Simulation summary

Calculations on the (11-20) RhTi surface (No. 166) (5.9 Å slab) with AM05 yield a calculated VBM–CBM gap of 0.00 eV. Experimentally, bulk RhTi (phase not stated) has a band gap of 0 eV (a metal, no gap).
With GGA-PBE, we obtain for the (11-20) surface of LaLuO3 (lanthanum lutetium oxide) (No. 156) (3.8 Å slab) a calculated VBM–CBM gap of 2.92 eV. Experiment gives LaLuO3 (Pnma) an optical gap of 5.6 eV (at an unstated temperature, on a single crystal).
Calculations on the (100) GeSi2 surface (No. 119) (H-passivated thin film, t = 3.9 Å) with GGA-PBE yield a calculated VBM–CBM gap of 2.08 eV.
With GGA-PBEsol, we obtain for the (110) surface of TiSi (Fm-3m) (7.2 Å film) a calculated VBM–CBM gap of 0.00 eV. When bulk TiSi (Pnma) is measured, the band gap is 0 eV (metallic, no gap).
With HSE06 hybrid DFT, we obtain for Y3InGa3AlN8 (Pm) a calculated VBM–CBM gap of 2.20 eV.
Calculations on AlGa2InS6 (No. 146) with PBE0@PBE yield a calculated VBM–CBM gap of 2.54 eV.
Calculations on the (111) vacancy-ordered double perovskite rubidium hexachlorostannate surface (5.8 Å slab) with r2SCAN meta-GGA yield a calculated VBM–CBM gap of 3.47 eV. When bulk Rb2SnCl6 (Fm-3m) is measured, the optical gap is 4.42 eV (powder, diffuse reflectance).
With HSE06 hybrid DFT, we obtain for a freestanding sheet of SSeZr a calculated VBM–CBM gap of 1.38 eV.
With HSE06@PBE, we obtain for the (11-20) BaF4Sr surface (No. 166) (4.3 Å slab) a calculated VBM–CBM gap of 7.72 eV.
Calculations on the (11-20) AsIn2Sb surface (No. 156) (9.0 Å slab) with PBEsol+D3(BJ) yield a calculated VBM–CBM gap of 0.86 eV. In the lab, InAs0.50Sb0.50 (alloy, zinc blende, F-43m) shows a band gap of 0.11 eV (film, 5 K, magneto-infrared transmission).
With r2SCAN meta-GGA, we obtain for a freestanding sheet of O6PbSn3Sr2 a calculated VBM–CBM gap of 1.27 eV.
With DFT-LDA, we obtain for a freestanding sheet of HfSeTe a calculated VBM–CBM gap of 0.00 eV.
Calculations on rhombohedral Bi2Te3 (R-3m) with PBEsol+D3(BJ) yield a calculated VBM–CBM gap of 0.35 eV. As measured, Bi2Te3 (R-3m) has a band gap of 0.13 eV (trigonal).
With GGA-PBEsol, we obtain for the (001) GeRu2Si surface (No. 4) (14.3 Å slab) a calculated VBM–CBM gap of 0.00 eV. When bulk RuSi0.5Ge0.5 (alloy, P213) is measured, the band gap is 0.2 eV (electrical transport).
Calculations on Ta3Nb (Fm-3m) with optB88-vdW yield a calculated VBM–CBM gap of 0.00 eV.
With HSE06 hybrid DFT, we obtain for a sheet of MgSn4GeO6 a calculated VBM–CBM gap of 3.41 eV.
With PBE0@PBE, we obtain for a freestanding sheet of Janus SSeSn (No. 156) (1 layer thick) a calculated VBM–CBM gap of 2.31 eV. In the lab, SSeSn (alloy, P-3m1) shows a band gap of 1.59 eV (nanostructure, diffuse reflectance).
With BLYP, we obtain for the (10-11) surface of rhombohedral Bi (R-3m) (15.1 Å film) a calculated VBM–CBM gap of 0.00 eV. Experiment gives bulk Bi (R-3m) a smallest direct gap of 0.01 eV (0 K, L-point gap of a semimetal, indirect band overlap).
With r2SCAN meta-GGA, we obtain for the (11-20) HgSe2Zn surface (No. 160) (6.2 Å slab) a calculated VBM–CBM gap of 1.50 eV.
With DFT-LDA, we obtain for InN3Sc2 (No. 71) a calculated VBM–CBM gap of 1.03 eV.
Calculations on C2Ge2SiSn3 (No. 156) with GGA-PBEsol yield a calculated VBM–CBM gap of 0.00 eV.
Calculations on the (010) surface of ZrTiW2N2 (Amm2) (10.6 Å film) with GGA-PBE yield a calculated VBM–CBM gap of 0.00 eV.
Calculations on the (110) surface of chalcopyrite CuGaS2 (I-42d) (7.6 Å film) with HSEsol yield a calculated VBM–CBM gap of 2.49 eV. In the lab, bulk CuGaS2 (chalcopyrite, I-42d) shows a band gap of 2.5 eV.
With DFT-LDA, we obtain for C2GeSi5 (No. 111) a calculated VBM–CBM gap of 0.00 eV.
With r2SCANh, we obtain for the (100) surface of HfSi4C5 (I-4) (10.6 Å film) (remark: doubtful: the step to a band edge, which was taken from another method's bands, may not hold here) a calculated VBM–CBM gap of 0.46 eV.
With HSE06@PBE, we obtain for the (0001) GeSi surface (No. 187) (H-passivated thin film, t = 19.4 Å) a calculated VBM–CBM gap of 1.12 eV. As measured, Si0.5Ge0.5 (alloy, amorphous) has an optical gap of 1.43 eV (film, hydrogenated a-Si,Ge:H, about 50 at.% Ge, magnetron sputtered, Tauc plot).
With DFT-LDA, we obtain for the (010) TaW surface (No. 65) (11.5 Å slab) a calculated VBM–CBM gap of 0.00 eV.
Calculations on GeSiN2O (P21) with DFT-LDA yield a calculated VBM–CBM gap of 3.82 eV.
With GGA-PBE, we obtain for the (010) BaSb2 surface (No. 12) (7.7 Å slab) a calculated VBM–CBM gap of 0.00 eV.
Calculations on the (100) Hg2K surface (No. 74) (10.2 Å slab) with GGA-PBEsol yield a calculated VBM–CBM gap of 0.00 eV. Experimentally, bulk Hg2K (Imma) has a band gap of 0 eV (a metal, no gap).
Calculations on TiBiAlRuO6 (R3) with r2SCAN meta-GGA yield a calculated VBM–CBM gap of 1.59 eV.
With WC, we obtain for the (110) half-Heusler PdSbSc surface (11.1 Å slab) a calculated VBM–CBM gap of 0.00 eV. When bulk PdSbSc (F-43m) is measured, the band gap is 0.23 eV.